[PBE] Be3InPAs2 (P-6m2): N(E) within ~0.2 eV of EF = 0.293 states/eV per atom
[PBEsol] AsFeNa (P4/nmm): unit cell dimension a = 3.867 Å, c-axis length = 6.846 Å, ρ = 4.987 g cm⁻³, average nearest-neighbor distance ⟨dNN⟩ = 2.526 Å, shortest center-to-vertex distance in the Fe coordination polyhedron = 2.313 Å, maximum first-shell Fe–neighbour separation r_max = 2.313 Å [observed: a = 3.945, c = 6.997 Å (tetragonal, above structural transition at 52 K)]
[PET-MAD-S 1.6 (machine-learned potential)] C2NbSi (P3m1): formation enthalpy = 0.0 eV/atom
[rev-vdW-DF2] MoVS4 (P-6m2): volume per atom = 17 Å^3/atom
[PBE+D3(BJ)] H2Sb2ZrO6 (P-3m1): unit cell dimension a = 5.991 Å, c-axis length = 5.381 Å, ρ = 4.296 g cm⁻³, average nearest-neighbor distance ⟨dNN⟩ = 1.822 Å
[r²SCAN] PtS (P42/mmc), +2% biaxial strain in the (001) plane, other dimensions held: calculated bandgap = 0.7 eV [observed: unstrained PtS (P42/mmc): optical gap 0.8 eV (300 K, direct)]
[WC] Hf4N5Zr (I4/mmm): N(E) within ~0.2 eV of EF = 0.305 states/eV per atom
[PBE+D3(BJ)] Br4HgZn, free-standing 2D crystal, lattice fixed to that of HgZnCl4: electron affinity (EA) = 4.8 eV
[PBE] Sr2PbTi3O9 (P4/mmm), +0.5% biaxial strain in the (001) plane: strain-induced change in total energy = 0.521 meV/atom, average in-plane normal stress (+ tensile, − compressive) = 1.623 GPa
[PBE] B2 CuTi, relaxed from P4/mmm: N(E) within ~0.2 eV of EF = 1.923 states/eV per atom, Fermi-surface average of vF = 1.927 10⁵ m/s, E − E(P-6m2) = -139.4 meV/atom
[PBEsol] EuPt3 (Fm-3m): volume per atom = 18 Å^3/atom
[r²SCAN] AuAg (Pm) (remark: doubtful: it includes the strain energy of another functional's geometry): formation enthalpy = 0.0 eV/atom [observed: Ag0.5Au0.5 (alloy, Fm-3m): formation enthalpy -0.95 kcal/mol, or -0.0412 eV/atom (solid solution)]
[PBE0@PBE] LiInHf2O6 (Pmm2): calculated bandgap = 4.4 eV
[PBEsol] Fe3NiSi (P2_13), (001) plane strained biaxially by +3.6%: ρ = 7.463 g cm⁻³, average nearest-neighbor distance ⟨dNN⟩ = 2.368 Å, shortest center-to-vertex distance in the Fe coordination polyhedron = 2.402 Å, maximum first-shell Fe–neighbour separation r_max = 2.696 Å, ε⊥ (normal to the (001) plane) = -3.053 %
[PBE] BaHfO6PbSr (Pmm2): electron effective mass m* = 0.29 m₀
[PBEsol] wurtzite CdO (P63mc), +2% biaxial strain in the (11-20) plane: volume per atom = 16 Å^3/atom [observed: unstrained CdO (Fm-3m): volume 12.95 Å³/atom (diffraction)]
[PBE] GaN2Sc (P-4m2) (remark: without LO-TO splitting): highest phonon wavenumber at q = 0 (without LO–TO splitting) = 622 cm^-1
[r²SCAN] MgO2Zn (Pmc2_1), +3% strain applied along the [100] axis (remark: without LO-TO splitting): highest phonon wavenumber at q = 0 (without LO–TO splitting) = 553 cm^-1
[rev-vdW-DF2] Cl2I2MnNi (Cm): unit cell dimension a = 12.59 Å, lattice parameter b = 3.804 Å, c-axis length = 6.552 Å, ρ = 4.716 g cm⁻³, average nearest-neighbor distance ⟨dNN⟩ = 2.561 Å, conventional unit cell angle β = 100.4 degrees
[r²SCAN] Mn2As3O10 (P21/m): largest local spin magnetic moment μ_spin = 4.200 μ_B
[rigid-ion Morse (force field)] alpha-quartz O2Si: E − E(I4/mmm) = -97.66 meV/atom
[r²SCAN] Al4MoTi (Amm2): ρ = 4.563 g cm⁻³, average nearest-neighbor distance ⟨dNN⟩ = 2.668 Å, unit cell dimension a = 3.927 Å, lattice parameter b = 3.861 Å, c-axis length = 12.08 Å, ⟨d⟩ from the Mo site to its 12 NNs = 2.798 Å
[PBE+D3(BJ)] MoS2Se2Ta (P3m1): volume per atom = 19 Å^3/atom
[r²SCAN] GeSi4Sn3 (P2), (001) plane strained biaxially by -3%: unit cell dimension a = 5.691 Å, lattice parameter b = 5.744 Å, c-axis length = 6.022 Å, ρ = 4.564 g cm⁻³, average nearest-neighbor distance ⟨dNN⟩ = 2.458 Å, shortest center-to-vertex distance in the Sn coordination polyhedron = 2.553 Å